Computed values

- NaBH₄ (P4₂/nmc): r²SCAN+D4 heat of formation -0.4 eV atom⁻¹; vs observed: NaBH4 (Fm-3m): formation enthalpy -188.6 kJ/mol (298 K)
- D88 Zr₅Si₃: vdW-DF-cx a-axis length 7.953 Å, unit-cell parameter c 5.522 Å; vs observed: a = 7.885 Å (hexagonal)
- ZnSeO3 (Pbca): r²SCAN0 a-axis length 6.181 Å, unit-cell edge length b 11.929 Å, unit-cell parameter c 7.239 Å; vs observed: a = 6.225, b = 11.976, c = 7.188 Å (diffraction, on the paper's own axes)
- WB4 (P63/mmc): B3LYP mean atomic volume 8 Å³ per atom
- AlPrO₃ (R-3c): RPBE (remark: 4f levels left out) calculated smallest direct gap 4.25 eV
- dysprosium gallium garnet (Ga₅Dy₃O₁₂): r²SCANh a-axis length 12.237 Å; vs observed: a = 12.306 Å (300 K, diffraction)
- BeAl2O4 (Pnma): HSE06+D3 calculated smallest direct gap 8.65 eV; vs observed: band gap 9.0 eV (single crystal, 300 K, estimate from VUV reflection and luminescence excitation spectra)
- orthorhombic InLaO₃: rVV10 heat of formation -2.7 eV atom⁻¹
- inverse Heusler CoFe₂Si (F-43m): r²SCAN+D4 a-axis length 5.550 Å; vs observed: a = 5.64 Å (polycrystal, 295 K, powder X-ray diffraction)
- TbRbSe₂ (R-3m): r²SCAN0 (remark: 4f levels left out) calculated smallest direct gap 4.49 eV
- ZnSm₂BaO₅ (Pnma): RPBE ε_inf 4.60
- α-CdSO4 (Pmn21): r²SCANh calculated smallest direct gap 5.34 eV
- CrCl₂ (Pnnm): MS2 (remark: in its own antiferromagnetic order) magnetic moment per atom 0.0 μB/atom
- Pb₅S₂I₆ (C2/m): MS2 mean atomic volume 36 Å³ per atom; vs observed: volume 35.26 Å³/atom (diffraction)
- SnP₂S₆ (R3): r²SCAN+rVV10 heat of formation -0.4 eV atom⁻¹
- ZrW2O8 (P213): RPBE mean atomic volume 19 Å³ per atom; vs observed: volume 17.44 Å³/atom (diffraction)